DFT results

compound  space group  system  functional  remark  result  expt.
half-Heusler TiPtSn  -  -  r2SCAN0  -  calculated min. direct gap 3.09 eV  -
corundum-type V2O3  R-3c  -  revPBE+D3  -  V spin moment 1.12 Bohr magnetons  ordered moment 1.2 μB (for V)
brown phase BaNd2CuO5  -  -  revPBE+D3  -  total (electronic + ionic) dielectric constant 23  static permittivity 17.6 (ceramic, microwave frequency)
C15 CaAl2  Fd-3m  -  PBE+D3  -  V/N 21 Å³ per atom  volume 21.49 Å³/atom (diffraction)
SmBiW2O9  Pnma  -  r2SCAN+D3  -  ΔHf -2.5 eV atom⁻¹  -
jeppeite (K2Ti6O13)  C2/m  -  HSE  -  ΔHf -3.1 eV atom⁻¹  -
perovskite rubidium trifluoromanganate  -  -  HSEsol  -  ΔHf -3.0 eV atom⁻¹  -
tetradymite-type Sb2Te2Se  R-3m  -  BLYP  it relaxed far from the starting structure  V/N 55 Å³ per atom  volume 30.32 Å³/atom (302 K, diffraction)
zinc monoarsenide (ZnAs)  Pbca  -  HSE  -  V/N 20 Å³ per atom  volume 19.46 Å³/atom (100 K, diffraction)
cubic perovskite rubidium cobalt trifluoride  -  geometry: r2SCAN+U  r2SCAN+U with independent particles and HSE06's gap, at 589 nm  -  refractive index n 1.55; refractive index anisotropy (Δn) 0.00108  refractive index 1.504 (powder, at 589 nm, grain immersion)
wurtzite zinc monosulfide  P6_3mc  -  optB88-vdW  -  V/N 20 Å³ per atom  volume 19.81 Å³/atom (diffraction)
CsCl-type rhodium aluminide  -  -  vdW-DF2  -  a-axis lattice constant 3.058 Å  a = 2.98 Å (CsCl type)
UAs2  P4/nmm  -  r2SCAN0  -  U spin moment 2.02 Bohr magnetons  ordered moment 1.61 μB (for U, neutron diffraction)
rock-salt muriate of potash  -  -  r2SCAN+D4  without LO-TO splitting  ω_max(Γ) 149 1/cm  highest zone-centre phonon 145.4 cm⁻¹
NbCo3  P6_3mc  -  vdW-DF-cx  -  ΔHf -0.1 eV atom⁻¹  NbCo3 (phase not stated): formation enthalpy -14.1 kcal/mol (298 K)
cubic double perovskite Ba2YbTaO6  -  -  revPBE+D3  -  V/N 15 Å³ per atom  volume 14.77 Å³/atom (diffraction)